Simulation summary

Crystal & Space group & System & Theory & Remark & Calculated bandgap energy [eV] & experiment \\
\hline
strontium zirconium oxide SrZrO$_{3}$ & Pnma & - & HSE06@PBE & - & 5.71 & - \\
cadmium zinc sulfide CdZnS$_{2}$ & P$\bar{4}$m2 & - & HSE06@PBE & - & 2.34 & - \\
cubic Ba$_{2}$BiTaO$_{6}$ & - & -0.5% (110) biaxial strain & GGA-PBEsol & - & 2.46 & Ba2BiTaO6 (R-3): band gap 3.2 eV (film, 40 nm, optical absorption) \\
Ta2Se8I & I422 & -0.8% biaxial strain in the (001) plane & GGA-PBE & - & 0.00 & unstrained Ta2Se8I (I422): band gap 0.26 eV (Peierls (CDW) gap 2Δ, below the Peierls transition, resistivity) \\
GeSiO$_{4}$ & C222$_{1}$ & uniaxial strain ε = +1% along [001] & GGA-PBEsol & - & 4.35 & - \\
zinc selenide ZnSe & - & isolated sheet & HSE & - & 0.92 & - \\
tetragonal PbTiO$_{3}$ & - & uniaxial strain ε = +1.2% along [100] & GW (G₀W₀@PBE) & - & 3.57 & - \\
cadmium chloride CdCl$_{2}$ & R$\bar{3}$m & biaxially strained by +2% in the (0001) plane, cell otherwise fixed & HSE06@PBE & - & 4.64 & unstrained CdCl2 (R-3m): band gap 6.4 eV (single crystal, near-normal-incidence reflectance) \\
chromium vanadium selenide CrVSe$_{4}$ & Imma & under 2 GPa pressure & HSE & doubtful: the run may have ended in a false, metastable or unconverged electronic or spin state & 0.00 & - \\
CaTiO3 & P4mm & - & GW (G₀W₀@PBE) & - & 4.03 & CaTiO3 (Pnma): band gap 3.62 eV \\
ruthenium cobalt palladium silicide RuCo$_{2}$PdSi$_{8}$ & Pmmm & - & GGA-PBE & - & 0.00 & - \\
HfPtS4 & P2/m & - & LDA & - & 0.65 & - \\
SnSiO$_{4}$ & Cmmm & -1.5% (010) biaxial strain & GW (G₀W₀@LDA) & - & 4.76 & - \\
CaCu2O2 & I41/amd & - & GGA-PBE & - & 1.51 & - \\
tungsten molybdenum sulfide WMoS$_{4}$ & P$\bar{6}$m2 & under 0.5 GPa pressure & r2SCAN+D3(BJ)-ATM & - & 0.98 & WMoS4 (alloy, P63/mmc) at ambient pressure: band gap 1.4 eV (photoluminescence at ambient conditions) \\
Ba2HfRuO6 & Fm-3m, #225 & - & HSE & - & 0.00 & - \\